Formula & Symmetry & Case & experiment & Theory & Remark & Theoretical smallest direct gap [eV] \\
\hline
ordered Mg$_{0.5}$Cd$_{0.5}$Te & P$\bar{4}$m2 & uniaxial strain ∥ [001]: -1.2% & - & PBE0@PBE & - & 2.929 \\
ordered Ge$_{0.5}$Sn$_{0.5}$O & P4mm & - & - & HSE06@PBE & - & 2.602 \\
ScInO$_{3}$ & R$\bar{3}$ & +1% biaxial strain parallel to (0001) & - & HSE06 & - & 4.505 \\
Ge$_{2}$SbScSe$_{5}$ & P3m1 & - & - & GW (G0W0@PBE) & - & 0.921 \\
CuAu-ordered Ga$_{0.5}$Al$_{0.5}$N & - & at p = 12 GPa & - & WC & - & 3.172 \\
vacancy-ordered double perovskite Cs2PbCl6 & Fm-3m & - & - & PBEsol & - & 1.347 \\
GeSi2N4 & P21/m & +3% shear strain between [010] and [100] & - & PBE0@PBE & - & 5.888 \\
YPaO4 & I41/amd & - & - & HSE06 & - & 4.703 \\
WSe3 & P4/ncc & - & - & PBE+D3(BJ) & - & 0.409 \\
AsCuS$_{2}$ & P3m1 & - & - & HSEsol & - & 1.453 \\
tridymite-type aluminium phosphate & P6$_{3}$mc & +2.4% biaxial strain parallel to (0001) & - & HSE06@PBE & - & 6.900 \\
ordered WS$_{0.5}$Se$_{1.5}$ & P$\bar{6}$m2 & P$\bar{6}$m2 configuration, 20% heteroatomic pairs & - & GFN1-xTB (tight binding) & - & 1.123 \\
ZrSiO4 & P63mc & - & - & PBE & - & 4.894 \\
WMoSSe$_{3}$ & P3m1 & +2% biaxial strain parallel to (0001) & - & GLLB-SC & - & 1.515 \\
SnGeSi2O8 & Pm & -1.5% biaxial strain in the (001) plane & - & HSE06@PBE & - & 4.441 \\
K3NbO8 & I-42m & - & - & PBEsol & - & 2.820 \\
ZrGeSi$_{2}$O$_{8}$ & C2/m & at p = 4 GPa & - & AM05 & - & 2.987 \\
Cu$_{2}$ScAlO$_{4}$ & C2/m & - & - & r2SCAN & - & 2.345 \\
h-boron nitride & P6$_{3}$/mmc & -0.75% biaxial strain parallel to (0001) & BN (hexagonal (layered), P63/mmc): smallest direct gap 6.42 eV (film, 300 K, photocurrent excitation spectroscopy) & GW (G0W0@PBE) & - & 4.994 \\
ordered Si$_{0.5}$Ge$_{0.5}$ & P3m1 & uniaxial strain ∥ [1$\bar{1}$00]: -1% & - & HSE06@PBE & - & 1.178 \\
BaSrZr2O6 & Pmm2 & - & - & LAK & - & 4.327 \\
ordered In$_{0.625}$Al$_{0.375}$N & C2/m & - & - & HSE06@PBE & - & 2.344 \\
Na$_{2}$CuP & Cmcm & uniaxial strain ∥ [100]: +2.4% & - & PBEsol+D3(BJ) & - & 0.735 \\
SbOBr$_{3}$ & C2/m & - & - & HSE06 & - & 0.913 \\
Sn$_{3}$PtS$_{6}$Se$_{2}$ & Cm & at p = 2 GPa & - & GW (G0W0@PBE) & - & 1.277 \\
lutetium tantalate & P$\bar{4}$m2 & - & - & optB88-vdW & - & 2.743 \\
BiSbSe$_{3}$ & - & 2D sheet & - & TPSS & - & 1.117 \\
NaBiS2 & R-3m & +1% uniaxial strain along [11-20] & NaBiS2 (alloy, Fm-3m): band gap 1.4 eV (nanostructure, optical absorption) & HSE03 & - & 2.097 \\
calcium fluoride & Fm$\bar{3}$m & [001], [110] shear strain component = +6.75% & unstrained CaF2 (Fm-3m): smallest direct gap 12.1 eV (far-UV reflectance) & HSEsol & - & 9.612 \\
Pb$_{3}$WO$_{5}$BrCl & Cmcm & -3% biaxial strain parallel to (010) & - & PBEsol0 & - & 4.258 \\
ordered Sn$_{0.1}$Ge$_{0.1}$Si$_{0.8}$ & R3m & - & - & PBE & doubtful: the gap is so narrow that the bands may be crossed or inverted & 0.381 \\
BaCaSn2O6 & P4/mmm & -0.8% biaxial strain in the (001) plane & - & LDA & - & 2.506 \\